Calculated properties

compound  symmetry  case  theory  result  experiment
MgCdSi2As4  No. 82  uniaxial [110] strain of +1.2%  hybrid DFT (HSE06)  calculated minimum direct band gap 1.829 eV  -
Li2CdSiSe2STe  No. 8  -  hybrid DFT (HSE06)  calculated minimum direct band gap 2.780 eV  -
Na2GeBr2Cl2  No. 65  uniaxial [010] strain of +1%  DFT (PBEsol)  calculated minimum direct band gap 2.936 eV  -
Al7P3As2Sb2  No. 160  -  AK13  calculated minimum direct band gap 1.555 eV  -
Li3SbSe4  No. 121  -  HLE17  calculated minimum direct band gap 1.760 eV  -
BaBi2Al2O7  No. 155  biaxial ε∥ = +1.5%, (0001) plane  DD-PBE0  calculated minimum direct band gap 5.922 eV  -
Li2CdGeSe2Te2  No. 42  biaxial ε∥ = +1%, (010) plane  hybrid DFT (HSE06)  calculated minimum direct band gap 1.403 eV; strain energy per atom 1.036 meV/atom; mean in-plane normal stress in the tension-positive convention 0.594 GPa  -
InGa3P4  R3m  -  DFT (PBEsol)  calculated minimum direct band gap 1.005 eV  -
MgZn4STe4  No. 82  -  PBE0-1/3  calculated minimum direct band gap 3.623 eV; G_Hill 23.38 GPa; Hill Young's modulus EH 60.89 GPa; elastic stiffness coefficient c11 77.31 GPa; elastic stiffness coefficient c12 35.04 GPa; elastic stiffness coefficient c13 41.14 GPa  -
Ba2YSbO6  Fm-3m  on the lattice of Ba2ScSbO6  B3PW91  calculated minimum direct band gap 6.750 eV  -
Ga5Al3N8  P3m1  -  hybrid DFT (HSE06)  calculated minimum direct band gap 3.808 eV  -
RbKAuAs  No. 11  -  DSH  calculated minimum direct band gap 2.048 eV  -
zincite (zinc monoxide)  -  +2.4% (10-10) biaxial strain, out-of-plane dimension fixed  DD-r2SCANH  calculated minimum direct band gap 3.107 eV  unstrained ZnO (wurtzite, P63mc): band gap 3.37 eV (bulk)
Na2BiInS4  No. 10  -  HSE12s  calculated minimum direct band gap 2.671 eV; directional harmonic mean hole mass ⟨1/mh*⟩⁻¹ 0.808 m₀  -
Zn2SeTe  No. 156  at p = 2 GPa  RS-DDH  calculated minimum direct band gap 1.556 eV  ZnSe0.5Te0.5 (alloy, F-43m) at ambient pressure: band gap 2.3 eV
Al3P2As  P-4m2  at 1 GPa  TASK  calculated minimum direct band gap 2.291 eV  -
α-GeTe  R3m  +0.5% biaxial strain in the (0001) plane  hybrid DFT (HSE06)  calculated minimum direct band gap 1.075 eV  -
BaCu2GeSe4  No. 23  biaxial ε∥ = +0.75%, (001) plane  hybrid DFT (HSE06)  calculated minimum direct band gap 1.297 eV; strain energy per atom 0.610 meV/atom; mean in-plane normal stress in the tension-positive convention 0.491 GPa  unstrained BaCu2GeSe4 (P3121): optical gap 1.91 eV (at an unstated temperature)
Mg2CdZn2Se5  I-4m2  -  PBEsol+D3(BJ)  calculated minimum direct band gap 1.303 eV  -
In2GaP3  No. 146  -  OFR2  calculated minimum direct band gap 0.854 eV  -
Rb3CdH5  No. 140  -  rev-vdW-DF2  calculated minimum direct band gap 3.172 eV  -
YIn2GaN4  No. 156  -  DFT (PBEsol)  calculated minimum direct band gap 0.694 eV  -
Sn2PtS3Se3  No. 156  uniaxial [0001] strain of +1.2%  HISS  calculated minimum direct band gap 2.115 eV  -
LiBaScAs2  No. 119  -  hybrid DFT (HSE06)  calculated minimum direct band gap 1.557 eV; directional harmonic mean hole mass ⟨1/mh*⟩⁻¹ 0.555 m₀  -